DFT results

Sr2FeTaO6 [P4/mmm], -0.8% uniaxial strain along [100] by DFT (PBEsol) (remark: doubtful) -> E_strained − E_unstrained 0.818 meV atom⁻¹, axial stress under uniaxial loading (tensile positive) -2.636 GPa
RuNiSi4 (ruthenium nickel silicide) [R-3m], external pressure of 5 GPa by DFT (PBEsol) -> average volume per atom 13.5 Å³ per atom
MoRe2O9 (molybdenum rhenium oxide) [P4/mmm], +2% equibiaxial strain in (100) by MACE-MPA-0 (machine-learned potential) -> E_strained − E_unstrained 18.11 meV atom⁻¹, half-trace of the in-plane stress tensor (compression negative) 9.778 GPa
Ca2FeO6Te [Fm-3m] by SevenNet-l3i5 (machine-learned potential) (remark: without LO-TO splitting) -> maximum zone-center phonon frequency (no LO-TO splitting) 735 1/cm
intermetallic PtRhCu2 [C2/m] by DFT (PBEsol) -> calculated E_g 0.00 eV
Ge3O8Pb5 [Cm], -3% (010) biaxial strain, out-of-plane dimension fixed by HSE06@PBE -> calculated smallest direct gap 1.689 eV
ordered Mg0.25Zn0.75O [Cm], uniaxial strain ε = -1% along [001] by HSE06@PBE -> calculated E_g 3.11 eV [expt.: Mg0.25Zn0.75O (alloy, P63mc): band gap = 3.83 eV (film, optical absorption)]
CCdSSi [P3m1], uniaxial strain ε = -0.5% along [0001] by r2SCAN meta-GGA -> harmonic average of the effective mass of holes over crystal directions 0.494 m₀
SrTiO3 (strontium titanium oxide) [P63/mmc], +1.2% equibiaxial strain in (0001) by DFT (PBEsol) -> ε_zz (z normal to the (0001) plane) -0.720 %
C3O8Ti [C2] by DFT (PBEsol) (remark: doubtful) -> CBM effective mass 2.58 m₀
AlLuTa2O8 (aluminum lutetium tantalum oxide) [P2] by SCAN -> harmonic average of the effective mass of holes over crystal directions 1.767 m₀
ordered GeS0.375Se0.625 [P2/m] by DFT (PBE) (remark: doubtful: it includes the strain energy of another functional's geometry) -> formation energy -0.19 eV atom⁻¹
Ge3Ni3RuSi [Pm] by r2SCAN+rVV10 -> calculated E_g 0.00 eV
intermetallic Zr3Ta3Ga4 [Amm2] by DFT (PBE) -> ρ 9.942 g cm⁻³, average nearest-neighbor distance 2.653 Å, a 3.540 Å, cell length b 10.13 Å, lattice parameter c 10.20 Å, average distance from the Ga site to the atoms in its nearest-neighbour shell 2.840 Å
intermetallic CuIn3 [P63/mmc] by DFT (PBEsol) -> average volume per atom 21.9 Å³ per atom
cubic perovskite BaO3Ti, +2.4% (110) biaxial strain, out-of-plane dimension fixed by CHGNet 0.3.0 (machine-learned potential) -> E_strained − E_unstrained 17.22 meV atom⁻¹, half-trace of the in-plane stress tensor (compression negative) 8.287 GPa
ordered W0.25Mo0.75Te2 [Imm2], uniaxial strain ε = +1.2% along [010] by DFT-LDA (remark: doubtful: the k-mesh, or the interpolation on it, may be too coarse) -> CBM effective mass 0.51 m₀
AuFeV2O8 (gold iron vanadium oxide) [P21/m] by PBE+U -> highest spin magnetic moment among all atomic sites 4.260 Bohr magnetons
InGaAlN3 [Imm2] by revPBE -> calculated E_g 1.12 eV
Sn7C [P-43m], -4.5% biaxial strain in the (001) plane by DFT (PBE) -> ρ 5.867 g cm⁻³, average nearest-neighbor distance 2.502 Å, shortest bond length from C to its first coordination sphere 2.293 Å, maximum first-shell C–neighbour separation r_max 2.293 Å, ε_zz (z normal to the (001) plane) 6.151 %
MoAs2 [C2/m], +1.8% shear strain between [001] and [010] by PET-MAD-S 1.6 (machine-learned potential) -> E_strained − E_unstrained 1.491 meV atom⁻¹, τ 1.495 GPa
ordered Zr0.5Ti0.5Si2 [F222], uniaxial strain ε = +3% along [001] by r2SCAN meta-GGA -> density of states within about 0.2 eV of the Fermi energy 0.342 states/eV per atom
zinc-blende GaP by DFT-LDA -> harmonic average of the effective mass of holes over crystal directions 0.198 m₀ [expt.: hole mass = 0.67 m_e (sphalerite)]
ordered Hf0.25Zr0.25Ti0.5O2 [Pmm2], uniaxial strain ε = +3.6% along [001] by DFT (PBEsol) -> maximum first-shell O–neighbour separation r_max 2.216 Å, average lateral strain -1.121 %